Compound & Space group & System & Method & Remark & Result & lab value \\
\hline
ZrMn$_{6}$AlIn$_{5}$ & P-6m2 & - & GGA-PBEsol & - & near-Fermi-level density of states (DOS, window half-width ≈ 0.4 eV) 1.020 states/eV per atom; spin polarisation near the Fermi level -8.18 %; highest spin moment of any atom 2.377 μ_B & - \\
WMo$_{2}$Ru$_{3}$ & P-6m2 & - & r2SCAN+SOC & - & volume per atom 15 Å³/atom & - \\
Ra$_{2}$Sn & Fm-3m & - & r2SCAN+SOC & - & volume per atom 54 Å³/atom & - \\
ordered Hf$_{0.5}$Ti$_{0.5}$S$_{0.5}$Se$_{1.5}$ & - & neutral sulfur vacancy ($\mathrm{V_{S}}$) in a sheet, 36-atom supercell, referenced to the pure elements & HSE & doubtful: it includes the strain energy of another functional's geometry & defect formation energy 2.5 eV & - \\
GeSi$_{3}$C & R-3m & neutral silicon antisite on the carbon site ($\mathrm{Si_{C}}$), cell size N$_{atoms}$ = 40 & r²SCAN & - & mean outward NN displacement Δr around the defect 0.287 Å; greatest distance moved by any host atom 0.287 Å & - \\
BaIrNiCu & R3m & - & MACE-MPA-0 (machine-learned potential) & - & C$_{44}$ 11.87 GPa; ν$_{H}$ 0.324 & - \\
BaCuSnSb & P2$_{1}$/m & - & r²SCAN & - & cell length a 4.807 Å; unit cell dimension b 4.863 Å; length of lattice vector c 9.729 Å & - \\
MoAs$_{2}$ (010) & C2/m & slab thickness = 4.9 Å & GAM & doubtful: it includes the strain energy of another functional's geometry & surface energy 1.2 J/m² & - \\
Pb$_{4}$Sn$_{3}$S$_{7}$ & Imm2 & neutral tin antisite on the sulfur site ($\mathrm{Sn_{S}}$) (site 3 of 7), cell size N$_{atoms}$ = 28 & r²SCAN & - & mean outward NN displacement Δr around the defect 0.044 Å; greatest distance moved by any host atom 0.282 Å & - \\
Pb$_{4}$SnS$_{5}$ & C2/m & - & N12-SX & - & theoretical bandgap 0.8 eV & Pb0.8Sn0.2S (alloy, Pnma): band gap 1.22 eV (295 K, diffuse reflectance) \\
ordered Ta$_{0.8}$Nb$_{0.2}$Ir & P4/mmm & - & r²SCAN & - & near-Fermi-level density of states (DOS, window half-width ≈ 0.4 eV) 0.732 states/eV per atom & - \\
Cd2TaNbO7 & Cm & - & r2SCAN-L & doubtful: it includes the strain energy of another functional's geometry & mixing energy relative to Cd$_{2}$Nb$_{2}$O$_{7}$ and Cd$_{2}$Ta$_{2}$O$_{7}$ in the C2/m structure -0.389 meV/atom & - \\
W3Mo3RuIr & R3 & Pt substituting for Ir, 1 in 4 & GGA-PBEsol & - & near-Fermi-level density of states (DOS, window half-width ≈ 0.4 eV) 1.006 states/eV per atom & - \\
MnNiS$_{4}$ & C2/m & - & PBEsol+DMFT & - & maximum dynamically screened moment of a d shell in the paramagnetic state 2.796 μ_B; maximum equal-time d-shell moment 3.098 μ_B & - \\
VNi$_{2}$Ga (100) & I4/mmm & slab thickness = 7.8 Å & r²SCAN & - & near-Fermi-level density of states (DOS, window half-width ≈ 0.2 eV) 0.927 states/eV per atom & - \\
ScIrCoGa & F-43m & scandium-site niobium ($\mathrm{Nb_{Sc}}$), 1/8 substitution & r²SCAN & - & substitution energy E$_{sub}$ 0.0 eV & - \\
TaMoSe$_{4}$ & Cm & two-dimensional crystal, 2-layer stack & GGA-PBEsol & - & theoretical bandgap 0.0 eV & - \\
MgPt$_{5}$Ag$_{2}$ & I4/mmm & - & GGA-PBEsol & - & near-Fermi-level density of states (DOS, window half-width ≈ 0.2 eV) 0.774 states/eV per atom; shear modulus (VRH average) 66.79 GPa; E$_{Hill}$ 180.3 GPa; C$_{11}$ 261.2 GPa; C$_{12}$ 181.7 GPa; C$_{13}$ 165.5 GPa & - \\
diamond cubic Si & Fd-3m & Co substituting for Si, 1 in 32 & WC & - & net magnetic moment of the simulation cell (spin only) 1 μ_B; highest spin moment of any atom 0.491 μ_B & - \\
Ru3NiAl4 & I4/mmm & neutral Ru-on-Ni antisite, 32-atom cell & HISS & - & near-Fermi-level density of states (DOS, window half-width ≈ 0.4 eV) 0.356 states/eV per atom & - \\
Ti$_{6}$P$_{2}$O & C2/m & - & r²SCAN & - & near-Fermi-level density of states (DOS, window half-width ≈ 0.4 eV) 0.618 states/eV per atom & - \\
TaW$_{4}$S$_{8}$Se$_{2}$ & P1 & selenium-site phosphorus ($\mathrm{P_{Se}}$) (site 2 of 2), 1/4 substitution & HSE12s & doubtful: the average over energy may be far from the value at the Fermi level itself, and can even change the other way & near-Fermi-level density of states (DOS, window half-width ≈ 0.4 eV) 0.231 states/eV per atom & - \\
VSe$_{2}$H & - & neutral hydrogen vacancy ($\mathrm{Vac_{H}}$) in a sheet, cell size N$_{atoms}$ = 48 & GGA-PBEsol & - & electron affinity (EA) 5.2 eV & - \\
ordered InP$_{0.75}$Sb$_{0.25}$ (11-20) & R3m & slab thickness = 8.5 Å & r²SCAN & - & electron affinity (EA) 3.8 eV & - \\